Simulation summary

Crystal	Symmetry	System	Functional	Remark	Volume [Å³/atom]	experimental value
magnetite (Fe3O4)	Fd-3m	+2% uniaxial strain along [110]	r²SCAN	-	10.5	unstrained Fe3O4 (Fd-3m): volume 10.60 Å³/atom (298 K, diffraction)
Pt2ZnSi2	P-3m1	at 8 GPa	HSEsol	-	14.5	-
Ir8Ni	I4/mmm	-1.5% uniaxial strain along [100]	GFN1-xTB (tight binding)	-	15.0	-
C2N4O4Te3	C2/c, No. 15	+2.4% uniaxial strain along [010]	HSE06+D3	-	19.3	-
W4Cr9	R-3m, No. 166	-0.8% biaxial strain in the (0001) plane	HSE	-	12.6	-
Mg7S2Se2Te3	R3m, No. 160	-	r²SCAN	-	28.1	-
TiPdGe	Pnma, No. 62	-0.5% uniaxial strain along [001]	r²SCAN	-	15.5	unstrained TiPdGe (P-62m): volume 15.52 Å³/atom (293 K, diffraction)
SiO2	P6322	-	PET-OMat-S (machine-learned potential)	-	16.2	SiO2 (P3221): volume 12.58 Å³/atom (298 K, diffraction)
Ca2TeSe2	I4/mmm, No. 139	-	r²SCAN	-	27.8	-
Ni3AuIn2	P6/mmm, No. 191	-1.6% biaxial strain in the (0001) plane	GGA-PBEsol	-	16.0	-
CoCuAgAl3	I4/mmm	-	PET-OMat-S (machine-learned potential)	-	13.7	-
LiHfIrGe	F-43m	-	DFT-LDA	-	14.5	-
TiPt2S2Se4	P-3m1, No. 164	+2% biaxial strain in the (0001) plane	GFN1-xTB (tight binding)	doubtful: it relaxed to a cell whose proportions differ from the given one's by over 8%	18.4	-
LaGa2	P6/mmm, No. 191	+1% uniaxial strain along [1-100]	MS2	-	23.5	unstrained LaGa2 (P6/mmm): volume 23.72 Å³/atom (293 K, diffraction)
Cu6SnO8	Fm-3m, No. 225	at 3 GPa	GGA-PBEsol	-	12.5	-
Ba4Ti3O10	I4/mmm	-	MACE-MPA-0 (machine-learned potential)	-	14.2	-